Cs2Li2ThO4 [C2/m], at the lattice parameters of Rb2Li2ThO4 by HSE06 hybrid DFT → theoretical band gap 4.12 eV
molybdenum diphosphide [C2/m] by HSE06 hybrid DFT → density of states within about 0.2 eV of the Fermi level 0.122 states/eV per atom
Ba2IrAgN [P4/mmm] by HSE06 hybrid DFT → volume 25.4 Å³ per atom
ZrS2Br2 [C2/m], (001) in-plane biaxial strain of +2% by r2SCAN+D3(BJ)-ATM → theoretical band gap 1.69 eV
WZn2Ag [P4/mmm] by DFT (PBEsol) → volume 14.7 Å³ per atom
ordered In0.5Al0.5 [P2_1/m], at the lattice parameters of InSn by r2SCAN meta-GGA → density of states within about 0.2 eV of the Fermi level 0.447 states/eV per atom, mean Fermi velocity 10.08 10⁵ m/s, Drude plasma energy (mean over directions) 8.326 eV, resistivity times mean free path, ρλ (mean over directions) 8.912 10⁻¹⁶ Ω m²
cubic Li3Bi [Fm-3m] by r2SCAN meta-GGA → volume 18.6 Å³ per atom
half-Heusler NbFeBi by PET-OMat-S+D3(BJ) (machine-learned potential) → bulk modulus 153 GPa
Mg2PN3 [Cmc2_1], (100) in-plane biaxial strain of +2% by r2SCAN meta-GGA → energy relative to the unstrained cell 7.985 meV/atom, mean in-plane stress, positive in tension 5.875 GPa
K2PbBiSb [Ima2] by vdW-DF2 → volume 46.2 Å³ per atom
CaMnBr6 [C2] by DFT-LDA → largest spin moment on one atom 3.002 μB
chalcopyrite copper indium selenide [I-42d], (110) plane strained biaxially by +2.4%, remaining dimensions unchanged by HSE06 hybrid DFT → theoretical band gap 0.72 eV [measured: unstrained CuInSe2 (tetragonal, I-42d): band gap 1.01 eV (direct)]
NbWPd2 [Pmmm] by HSE06 hybrid DFT → density of states within about 0.2 eV of the Fermi level 0.458 states/eV per atom
Cd2HfSnO6 [R3], (0001) in-plane biaxial strain of +1.5% by TM → energy relative to the unstrained cell 5.260 meV/atom, mean in-plane stress, positive in tension 4.683 GPa
Ta2VCu [P4_2/mmc] by SevenNet-0 (machine-learned potential) → elastic constant C44 38.56 GPa, highest zone-centre vibration of the computed cell 235.2 cm⁻¹, Poisson's ratio (Hill average) 0.399, longitudinal speed of sound in a polycrystal 4.404 km/s, transverse speed of sound in a polycrystal 1.808 km/s, elastic Debye temperature 242.4 K
tellurium(IV) oxide [P4_2/mbc] by MACE-MPA-0+D3(BJ) (machine-learned potential) → volume 16.8 Å³ per atom [measured: TeO2 (P41212): volume 14.70 Å³/atom (diffraction)]